Simulation summary

FeNbSb half-Heusler, sheared by +6.75% between the [001] and [110] axes | GW (G₀W₀@PBE) | calculated smallest direct gap 0.833 eV
CdS (P63mc), on the lattice of CdSe | HSE06@PBE | calculated smallest direct gap 1.611 eV; vs measured: unstrained CdS (hexagonal, P63mc): band gap 2.53 eV
GaP (R$\bar{3}$m) | GW (G₀W₀@PBE) | calculated smallest direct gap 1.865 eV; vs measured: GaP (F-43m): smallest direct gap 2.76 eV (300 K)
Hf$_2$O$_8$TiZr (R3m), at 8 GPa | r2SCAN+D3(BJ)-ATM | calculated smallest direct gap 2.502 eV
S$_2$W (P6$_3$/mmc) | PBE+D3(BJ) | calculated smallest direct gap 1.835 eV; vs measured: smallest direct gap 2.0 eV (300 K, A exciton transition energy, exciton binding not added)
La$_3$O$_7$Ta (Cmmm), +0.5% (001) biaxial strain | HSE06@PBE | calculated smallest direct gap 5.502 eV; vs measured: unstrained La3O7Ta (orthorhombic weberite, Cmcm): band gap 4.6 eV
SiGe (C2/c), at 1 GPa | HSE06@PBE | calculated smallest direct gap 1.201 eV
SnSb2Te4 (R-3m) | hybrid DFT (HSE06) | calculated smallest direct gap 0.287 eV
HfO$_2$ (P4$_2$/nmc), +1% (001) biaxial strain | GW (G₀W₀@PBE) | calculated smallest direct gap 6.069 eV; vs measured: unstrained HfO2 (phase not stated): smallest direct gap 5.9 eV
SiSn (F$\bar{4}$3m) | SCAN | calculated smallest direct gap 0.873 eV
CdHgSTe (Pmm2) | DFT (r2SCAN) (remark: doubtful: the gap is so narrow that the bands may be crossed or inverted) | calculated smallest direct gap 0.143 eV
B$_6$N$_5$P (Cm), +2.4% (001) biaxial strain | GFN1-xTB (tight binding) | calculated smallest direct gap 4.259 eV
GeO$_4$Si (P2$_1$), -1.5% uniaxial deformation along [100] | HSE06@PBE | calculated smallest direct gap 6.110 eV
Cu$_3$NbSSe$_3$ (R3m), +2% (11$\bar{2}$0) biaxial strain, out-of-plane dimension fixed | DFT (r2SCAN) | calculated smallest direct gap 2.032 eV
AlO$_2$Rb (Fd$\bar{3}$m), -0.8% (111) biaxial strain | HSE06@PBE | calculated smallest direct gap 5.089 eV
Al$_2$HfO$_6$Sr (R32) | HSE06@PBE | calculated smallest direct gap 5.640 eV
AlN$_3$ScY (C2/m), -1.2% uniaxial deformation along [001] | DFT (PBE) | calculated smallest direct gap 1.276 eV
BiSSbTe$_2$ (R3m) | PBE+D3 | calculated smallest direct gap 0.435 eV
zinc-blende BaS | RPBE | calculated smallest direct gap 3.651 eV; vs measured: BaS (NaCl structure, Fm-3m): smallest direct gap 3.94 eV (2 K, at X)
InGaS3 (Cm), +1.5% biaxial strain in the (010) plane | HSE06@PBE | calculated smallest direct gap 1.947 eV; vs measured: unstrained InGaS3 (P61): band gap 2.73 eV (imaging spectroscopic ellipsometry)
MgO (P4$_2$/mnm), +2% uniaxial deformation along [001] | PBE0@PBE | calculated smallest direct gap 5.762 eV; vs measured: unstrained MgO (Fm-3m): band gap 8.0 eV (probably optical gap)
O$_3$W (Pm$\bar{3}$m), -2% uniaxial deformation along [110] | GW (G₀W₀@PBE) | calculated smallest direct gap 2.033 eV; vs measured: unstrained O3W (P21/c): smallest direct gap 3.5 eV (direct optical gap, photoelectrochemical)
Ag$_2$NbO$_6$Ta (P4/mmm), constrained to the K$_2$TaNbO$_6$ lattice | PBE0@PBE | calculated smallest direct gap 4.056 eV
CaO$_6$PbZr$_2$ (P4/mmm) | DFT (PBE) | calculated smallest direct gap 2.994 eV
Pb3Zr2TiO9 (Amm2), -4.5% biaxial strain in the (100) plane | r2SCAN0 (remark: doubtful: the step to a band edge, which was taken from another method's bands, may not hold here) | calculated smallest direct gap 4.871 eV
PtRb$_2$S$_2$ (Immm), +3% (001) biaxial strain | HSE06@PBE | calculated smallest direct gap 2.688 eV
Si$_3$Sn (P$\bar{4}$m2) | GW (G₀W₀@LDA) | calculated smallest direct gap 0.870 eV
GeSc$_2$Se$_2$Te$_2$ (Imm2) | DFT (PBEsol) | calculated smallest direct gap 0.240 eV
BrCs$_2$PRb$_2$ (R$\bar{3}$m), constrained to the Rb$_2$Cs$_2$PCl lattice | DFT (LDA) | calculated smallest direct gap 0.443 eV
AgBiCl$_6$Rb$_2$ (Fm$\bar{3}$m) | TPSS | calculated smallest direct gap 2.889 eV
LiNO3 (R-3c), uniaxial [11-20] strain of +0.5% | PBE0@PBE | calculated smallest direct gap 6.391 eV
BaO$_6$Sc$_2$Zr (P2$_1$/c) | hybrid DFT (HSE06) | calculated smallest direct gap 4.701 eV